DFT results

- TiAg2Al in P4/mmm, (110) surface, 8.4 Å film: HSE06 average DOS within approximately ±0.2 eV of the Fermi level 0.389 states/eV per atom, spin polarization P close to the Fermi level 17.42 %, maximum local spin moment 1.603 μB
- Mo3 Re1 S4 Se4 in P3m1, trigonal, Te_{Se} center (site 3 of 4), 1 in 12: r²SCAN+D3(BJ) a-axis length 3.247 Å, lattice parameter c 25.28 Å, average nearest-neighbor distance at the 3-coordinate dopant site 2.696 Å, ΔV_atom/V_atom 1.216 %
- Al5 As6 In1 in C2, monoclinic, neutral As_{i} center, 48-atom cell: HISS (remark: doubtful) calculated maximum bandgap in the neighbourhood of the Fermi energy 0.863 eV
- Sc2NiIn2Sn4 in Cmmm, (100) surface, 8.5 Å film: HISS (remark: doubtful: it includes the strain energy of another functional's geometry) surface formation energy 0.99 J m-2
- Bi2 Po1 Se2 in R3m, rhombohedral: vdW-DF-C09 (remark: doubtful: the gap is so narrow that the bands may be inverted) electron effective mass m* 0.26 m_e
- Ag1 Au2 Mg4 Rh1 in R-3m, rhombohedral, Sn_{Mg} center (next to 3 Ag, 4 Au, 6 Mg and 1 Rh), 1 in 16: optB88-vdW (remark: doubtful: it includes the strain energy of another functional's geometry) substitution energy 0.85 eV
- Ga1 Rh4 Ti1 Zn2 in P4/mmm, tetragonal, neutral V_{Zn} center (site 2 of 2), 32-atom cell: r2SCAN average DOS within approximately ±0.4 eV of the Fermi level 0.302 states/eV per atom
- Mg6 S4 Se1 Te1 in P1, triclinic: HSE06 hole effective mass (harmonic mean over directions) 0.684 m_e, energy of mixing ΔE_mix (reference states: Mg3S2Se and Mg3S2Te, both in space group Cm) 0.464 meV/atom
- NbAu2Zn3 in P4/mmm, (101) surface, 5.5 Å film: HSE06 (remark: doubtful: it includes the strain energy of another functional's geometry) surface formation energy 1.29 J m-2
- Cd3 Mg1 Se1 Te3 in R3m, rhombohedral, neutral Cd_{i} center, 32-atom cell, from the pure elements: PET-MAD-S 1.6 (machine-learned potential) ΔE_f 1.92 eV
- Ge1 Pb4 Se5 in I4, tetragonal: HSEsol calculated energy band gap 0.92 eV [measured: Ge1 Pb4 Se5 (alloy, Fm-3m): band gap 0.35 eV (300 K)]
- rhombohedral lanthanum aluminum oxide in R-3c, rhombohedral, Eu_{La} center, 1 in 8: PBEsol total magnetic moment per cell 6 μB, maximum local spin moment 6.157 μB
- Co4 Ga1 In1 Y4 in C2, monoclinic: LDA (remark: doubtful: it includes the strain energy of another functional's geometry) energy of mixing ΔE_mix (reference states: Y2Co2Ga and Y2Co2In, both in space group C2/c) -4.024 meV/atom
- La2AuGe in P4/mmm: PBEsol average DOS within approximately ±0.4 eV of the Fermi level 0.836 states/eV per atom
- (010) Cd2 S2 Te1 Zn1 surface in Imm2, orthorhombic, 6.3 Å film: SG4 ionization energy 4.99 eV
- (100) C5 Nb2 Ti3 surface in C2/m, monoclinic, 17.8 Å film: PBEsol surface formation energy 3.99 J m-2
- (110) Cr4 Mo1 surface in I4/m, tetragonal, 9.1 Å film: r2SCAN average nearest-neighbor distance ⟨d_NN⟩ 2.364 Å, slab thickness between the outermost nuclei 7.949 Å
- Al2 In1 N4 Sc1 in C2/m, monoclinic, Hg_{Al} center, 1 in 8: r2SCAN (remark: doubtful) substitution energy 7.47 eV
- Cl6 Cs2 Mn1 Tl1 in Fm-3m, cubic: LDA average DOS within approximately ±0.4 eV of the Fermi level 0.179 states/eV per atom, spin polarization P close to the Fermi level 99.78 %, maximum local spin moment 3.686 μB
- Al3 Ge2 Ru1 Zr3 in P31m, trigonal, In_{Ge} center, 1 in 6: PBEsol+DMFT maximum PM-phase persistent d-shell moment 0.000 μB, largest instantaneous d-shell magnetic moment 1.427 μB
- B1 Mg1 O3 Rb1 in P213, cubic, neutral V_{Rb} center, 24-atom cell: DD-RSH-CAM calculated energy gap between occupied and unoccupied states 0.000 eV, total magnetic moment per cell 1 μB, maximum local spin moment 0.209 μB
- KAuC2 in P4/mmm, (110) surface, 6.0 Å film: HSE06 calculated energy band gap 3.33 eV
- Cu1 Hf1 Pd1, film, in (110) orientation,, about 7 Å thick, with Mn for the outermost Cu: PBEsol average DOS within approximately ±0.2 eV of the Fermi level 0.888 states/eV per atom, spin polarization P close to the Fermi level -32.70 %, maximum local spin moment 3.331 μB
- (010) Hf1 Sr2 Te4 surface in Pbam, orthorhombic, 19.7 Å film: LDA (remark: doubtful: it includes the strain energy of another functional's geometry) surface formation energy 0.60 J m-2